Q: What does HSE06@PBE give for a (110) slab of In₂PAs (I4̄2d) (film 6.3 angstroms in thickness)?
A: The ionization potential is 5.37 eV.

Q: What does PBE give for a Pt-for-Co substitution (6-fold site) in Zr₄Co₇Si₆ (Im3̄m) (1 in every 14 substituted) (remark: doubtful: it includes the strain energy of another functional's geometry)?
A: The ΔE_sub is -0.94 eV.

Q: What does r2SCAN give for Ta₂NbCr₃N₆ (P31m)?
A: The E_form is -0.75 eV per atom.

Task: estimate the r2SCAN result for a (111) slab of Cu3Au-type ScIr₃ (film 9.0 angstroms in thickness).
Answer: DOS within ~0.2 eV of EF 0.931 states/eV per atom

Q: What does PBEsol give for a Sn-for-Ge substitution in ThRu₂Ge₂ (I4/mmm) (1 in every 10 substituted)?
A: The DOS within ~0.4 eV of EF is 0.502 states/eV per atom.

Task: estimate the PBE result for Zn₅S₃SeTe (Imm2).
Answer: G_VRH 28.84 GPa and Young's modulus (Voigt–Reuss–Hill average) 74.73 GPa

Q: What does HSEsol give for the (100) surface of MgSb2O6 (P42/mnm) (9.4 Å film)?
A: The theoretical VBM–CBM gap is 3.36 eV.
As measured, bulk MgSb2O6 (P42/mnm) has a band gap of 4.05 eV (powder, UV-vis diffuse reflectance).

Task: estimate the BLYP+D3(BJ) result for the (100) surface of GaAl2P3 (Imm2) (7.7 Å film).
Answer: CBM depth below vacuum 3.80 eV

Task: estimate the r2SCAN result for O substituting for N (next to 2 In and 4 Sc) in Sc3InN4 (Cmmm) (1 in 16) (remark: doubtful: it includes the strain energy of another functional's geometry).
Answer: ΔE_sub -2.56 eV

Q: What does r2SCAN give for neutral interstitial F in NaCl-type CsF (32-atom simulation cell)?
A: The net spin magnetization integrated over the cell is 0.999 Bohr magnetons and the maximum spin magnetic moment on a single atom is 0.249 Bohr magnetons.

Task: estimate the PBE result for the (0001) surface of Nb2Mn (P-3m1) (5.7 Å film) (remark: doubtful).
Answer: vacuum work function 3.41 eV

Task: estimate the LDA result for a (010) slab of La₂YScO₆ (Cm) (film 3.7 angstroms in thickness).
Answer: surface energy 0.98 J/m^2

Task: estimate the r2SCAN result for a neutral S interstitial in MgCd2ZnS4 (Pm) (under -1.2% of biaxial strain in the (001) plane ({10-10} on the underlying hexagonal axes), 32-atom cell, from the pure elements) (remark: doubtful: it includes the strain energy of another functional's geometry).
Answer: defect formation enthalpy ΔHf 1.13 eV

Task: estimate the PBE+D3(BJ) result for a 2D form of ZrSnSe₄ (P2/m) (2-layer stack).
Answer: DOS within ~0.2 eV of EF 0.215 states/eV per atom

Task: estimate the LDA result for AlGa₃P₄ (P4̄3m).
Answer: maximum zone-centre phonon frequency ω_max of the modelled cell 438.4 cm⁻¹ and energy of mixing ΔE_mix (reference states: GaP and AlP, both in space group F4̄3m) 2.386 meV atom⁻¹

Q: What does revPBE give for a (111) slab of Au (film 11.8 angstroms in thickness)?
A: The vacuum work function is 4.90 eV.
Experimentally, it has a work function of 5.3 eV (single crystal, (111) face).